DFT results

Compound, Space group, System, Theory, Remark, Result, experiment
cubic MgCdCo₄O₈ (magnesium cadmium cobalt oxide), No. 216, -, PBEsol+U, doubtful: it includes the strain energy of another functional's geometry, enthalpy of mixing ΔH_mix from the Fd-3m end members CdCo₂O₄ and MgCo₂O₄ 14.50 meV atom⁻¹, -
Mg2Zn3O5, R3m, "neutral Zn vacancy (site 1 of 3), 30-atom cell, from the pure elements", DFT-PBE, -, E_form 5.42 eV, -
orthorhombic ditantalum pentoxide(010), No. 65, 13.0 Å thick film, DFT (r2SCAN), -, electron affinity χ 4.49 eV, Ta2O5 (phase not stated): electron affinity 3.2 eV
bcc columbium(110), -, 7.0 Å thick film, DFT (LDA), -, work function 4.79 eV, work function 4.63 eV ((110) face)
chalcopyrite cadmium germanium diarsenide(110), -, 4.2 Å thick film, DFT-PBEsol, -, surface energy per unit area 0.49 J/m^2, -
orthorhombic O₄SiSn, No. 20, "N at the O position (N_O) (site 1 of 2), 1-in-16 replacement", DFT-PBE, -, unit-cell edge length a 7.501 angstrom; unit cell dimension b 7.462 angstrom; cell length c 7.570 angstrom; avg. dopant–NN distance 1.750 angstrom; relative variation of the volume per atom 0.851 %, -
ScIn3Ga2Al2O12, R3, -, MACE-MPA-0+D3(BJ) (machine-learned potential), -, formation energy -2.44 eV atom⁻¹, -
monoclinic Mo₂SSe₃, No. 8, -, HSE06@PBE, -, theoretical bandgap 1.16 eV, -
cubic C₄Si₃Sn, No. 215, "Ga at the Si position (Ga_Si), 1-in-12 replacement", PBE+D3(BJ), doubtful, M_tot per cell 0.369 μ_B; largest on-site spin moment 0.049 μ_B, -
orthorhombic HgMg₃S₂Se₂, No. 25, "neutral Se-on-Hg antisite (Se_Hg), vs. pure elements, 32 atoms/cell", DFT-PBE, -, E_form 1.77 eV, -
cubic intermetallic Al₂Ti(111), No. 225, 10.7 Å thick film, DFT-PBE, "doubtful: the cells may differ in a second way, such as a distortion that only some of them made, so their differences needn't come from the stated change", work function 3.35 eV, -
β-elemental tin(100), No. 141, 17.3 Å thick film, r2SCAN+SOC, -, theoretical bandgap 0.00 eV, "bulk Sn (I41/amd): band gap 0 eV (a metal, no gap)"